When a (10$\bar{1}$1)-oriented surface of CaAl$_2$Ge$_2$ in P$\bar{3}$m1, No. 164 (13.0 Å thick) is calculated with DFT (PBEsol), the vacuum work function is 4.23 eV.
We ran rev-vdW-DF2 on a (10$\bar{1}$0) slab of zirconium(III) nitride (~8 Å thick, outermost Zr replaced by Ta) and found that its vacuum work function is 4.03 eV.
As measured, Ag (Fm-3m) has a work function of 4.26 eV (flagged relatively uncertain, photoemission). We ran DFT (PBE) on a (0001)-oriented surface of 4H hexagonal metallic silver (16.7 Å thick) and found that its vacuum work function is 4.39 eV.
We ran r2SCAN meta-GGA on a (010)-oriented surface of GeSiC in C2/m, No. 12 (6.9 Å thick) and found that its vacuum work function is 4.55 eV.
We ran revPBE on a (010)-oriented surface of HfZrTiN$_3$ in Imm2, No. 44 (4.4 Å thick) and found that its vacuum work function is 1.72 eV.
As measured, C (graphene monolayer, P63/mmc) has a work function of 4.4 eV (monolayer, UPS). When a nanosheet of carbon in Fmmm, No. 69 (2-layer) is calculated with r2SCAN+rVV10, the vacuum work function is 4.31 eV.
We ran DFT (PBEsol) on the (11-20) surface of TaVC in P3m1 (4.5 Å film) and found that its vacuum work function is 3.77 eV.
When a (10$\bar{1}$0)-oriented surface of AgAl in P$\bar{3}$m1, No. 164 (7.7 Å thick) is calculated with r2SCAN meta-GGA, the vacuum work function is 4.26 eV.
Experimentally, TaN (phase not stated) has a work function of 4.3 eV (film, approximate, gate metal). We ran DFT (PBEsol) on the (10-10) surface of TaN in P-62m (16.5 Å film) and found that its vacuum work function is 4.44 eV.
We ran optB88-vdW on a neutral vacancy on the Nb sublattice (V$_{\mathrm{Nb}}$) in a sheet of niobium(IV) sulfide (supercell size: 36 atoms) and found that its vacuum work function is 6.15 eV.
We ran DFT-LDA on the (100) surface of IrPtGe2 in Pmn21 (5.5 Å film) and found that its vacuum work function is 5.01 eV.
We ran SCAN on a (100)-oriented surface of B$_3$Sb$_2$As in Imm2, No. 44 (5.4 Å thick) and found that its vacuum work function is 5.41 eV.
When a (001) film of NiSi (about 8 Å thick, with Al for the outermost Si) is calculated with rev-vdW-DF2, the vacuum work function is 4.20 eV.
We ran DFT (PBEsol) on a (110)-oriented surface of tantalum monoarsenide in I4$_1$md, No. 109 (6.1 Å thick) and found that its vacuum work function is 4.16 eV.
When a (110)-oriented surface of tetragonal strontium disilicide (14.0 Å thick) is calculated with r2SCAN+D4, the vacuum work function is 3.32 eV.
When a (11$\bar{2}$0)-oriented surface of AgCuAl$_3$ in P3m1, No. 156 (6.3 Å thick) is calculated with PBE+D3(BJ), the vacuum work function is 4.61 eV.
When a (001)-oriented surface of Cr3S4-type FeTi$_2$S$_4$ in C2/m, No. 12 (10.5 Å thick) is calculated with DFT (PBEsol), the vacuum work function is 4.69 eV.
We ran DFT-LDA on a (100)-oriented surface of ordered Sc$_{0.6}$In$_{0.4}$N in C2/m, No. 12 (18.4 Å thick) and found that its vacuum work function is 5.41 eV.
We ran r2SCAN meta-GGA on a (100)-oriented surface of NbWO$_4$ in Cmmm, No. 65 (7.0 Å thick) and found that its vacuum work function is 5.32 eV.
We ran optB88-vdW on the (101) surface of θ-Al2Cu in I4/mcm (3.7 Å film) and found that its vacuum work function is 4.49 eV.
When the (001) surface of TaC (Fm-3m) is measured, the work function is 4.3 eV ((001) face, experiment quoted from Aizawa). We ran revPBE on a (001)-oriented surface of rock-salt tantalum(IV) carbide (9.0 Å thick) and found that its vacuum work function is 3.33 eV.
We ran DFT (PBEsol) on a (001) slab of FeCo$_2$ (~8 Å slab cut parallel to the {0001} planes of the hexagonal parent structure) and found that its vacuum work function is 5.13 eV.
When the (0001) surface of AuAg3 in P63/mmc (4.7 Å film) is calculated with RPBE, the vacuum work function is 4.61 eV.